Calculated properties

Formula  Symmetry  Case  Method  Remark  Result  measured
PbZrSr2O6  Pmna  -  DFT-r2SCAN  -  energy relative to the ordered C2/m structure 3.781 meV per atom  -
PbInPt  P4/nmm  in the unit cell of PtAlIn  HSE12+SOC  -  computed VBM–CBM gap 0.00 eV  -
In2AlSe3  P1  +3.6% strain applied along the [010] axis  HSE06+D3  -  average volume per atom 28.9 A^3/atom  -
FeMn  Cmmm  (010) in-plane biaxial strain of +2.4%  DFT-PBEsol  doubtful  net spin moment 0.01 μ_B/atom  -
Ga5SeS4  Immm  -  r2SCAN+SOC  -  formation energy -0.43 eV atom⁻¹  -
chalcopyrite magnesium silicon arsenide  -  -  DFT-PBEsol  -  optical transition energy (median) 3.862 eV  -
AlNi6Mg5  Immm  -  MACE-MPA-0 (machine-learned potential)  -  average volume per atom 13.8 A^3/atom  -
MgHf4C2As  P-6m2  -  rMS-RPBEl  -  D(E) averaged from about 0.2 eV below to about 0.2 eV above E_F 0.571 states/eV per atom  -
BiBaPO6  P312  -  WC  -  computed min. direct gap 1.567 eV  -
AlTaO4  P1  on the lattice of GaTaO4  v2-sregTM  -  computed min. direct gap 3.195 eV  -
C6H8O2  C2/c  under 8 GPa  r2SCAN+D3(BJ)  without LO-TO splitting  maximum zone-center phonon frequency (no LO-TO splitting) 3282 cm-1  -
C10H6N2O4  P-1  under 4.5 GPa  r2SCAN+D3(BJ)  doubtful  minimum first-shell coordination distance d_min of N 1.221 angstrom; longest N–neighbour distance in the first coordination sphere 1.230 angstrom  -
MnLa2CdO6  R-3  -  optPBE-vdW  -  formation energy -2.72 eV atom⁻¹  -
MoReS4  -  sheet  DFT-r2SCAN  -  workfunction 4.52 eV  -
SnNiLa2O6  P4/mmm  under 6 GPa  MACE-MPA-0 (machine-learned potential)  -  average volume per atom 12.6 A^3/atom  -
WRhNi2  P4/mmm  -  PET-OMat-S (machine-learned potential)  -  formation energy -0.04 eV atom⁻¹  -
Cd2LaSiN  Cmcm  -  DFT (LDA)  doubtful: it includes the strain energy of another functional's geometry  formation energy -0.34 eV atom⁻¹  -
MgLa4Sr  P4/mmm  -  MACE-MPA-0 (machine-learned potential)  -  lowest Γ-point phonon frequency excluding acoustic modes (imaginary reported as negative) 40.04 cm-1  -
gallium(II) sulfide  Fm-3m  in the unit cell of GaSe  MS-B86bl  -  D(E) averaged from about 0.2 eV below to about 0.2 eV above E_F 0.503 states/eV per atom; average Fermi velocity 7.389 10⁵ m/s  -
GaMo2C  R-3m  -  PET-MAD-S 1.6 (machine-learned potential)  -  average volume per atom 13.3 A^3/atom  -
In2LaNaI6  R3  -4.5% strain applied along the [0001] axis  DFT-HSE06  -  unit-cell parameter a 8.667 angstrom; length of lattice vector c 20.99 angstrom; volumetric mass density 4.207 g/cm3; average nearest-neighbor distance ⟨d_NN⟩ 3.232 angstrom; minimum first-shell coordination distance d_min of Na 3.209 angstrom; longest Na–neighbour distance in the first coordination sphere 3.309 angstrom  -
LuPd3  Pm-3m  -  DFT-r2SCAN  -  average volume per atom 16.7 A^3/atom  volume 16.35 Å³/atom (diffraction)
Co3Ir  Imm2  -  PBEsol+DMFT  -  long-time d-shell moment in the paramagnet (maximum over sites) 0.642 μB; largest instantaneous d-shell magnetic moment 1.598 μB; mass enhancement m*/m 1.922  -
Ga2Ca6O  Fm-3m  -  DFT-r2SCAN  -  average volume per atom 25.7 A^3/atom  -
nickel tungstate  P2/c  +3% strain applied along the [010] axis  DFT-HSE06  -  computed VBM–CBM gap 3.59 eV  unstrained NiWO4 (wolframite, P2/c): band gap 2.97 eV
Au3ScO6  P-1  -  DFT (LDA)  -  directionally averaged hole effective mass (harmonic mean) 3.420 m0  -
AlGa3BSb5  R3m  -  DFT-PBEsol  -  average volume per atom 26.5 A^3/atom  -
Ni5Co3Ge4  P3m1  -  SevenNet-l3i5 (machine-learned potential)  -  elastic stiffness constant C44 24.11 GPa; ν (Hill average) 0.419; longitudinal wave velocity of the polycrystalline aggregate 4.965 km/s; isotropic aggregate V_S 1.851 km/s; elastic Debye temperature θ_D 275.2 K  -
cesium uranyl chloride  C2/m  (010) in-plane biaxial strain of +4.5%  DFT-r2SCAN  -  average volume per atom 31.5 A^3/atom  unstrained Cs2UO2Cl4 (C2/m): volume 28.58 Å³/atom (100 K, diffraction)
HfAlScMgO6  R3  -  DFT-PBEsol  -  elastic Debye temperature θ_D 598.6 K  -
SrCu2SiS4  P-421m  -  DFT-r2SCAN  -  average volume per atom 20.9 A^3/atom  -
Ge3Si  P21/m  under biaxial strain of +2% in the (001) plane, other dimensions fixed  DFT-r2SCAN  -  strain energy 10.28 meV per atom; mean in-plane stress (negative in compression) 3.740 GPa  -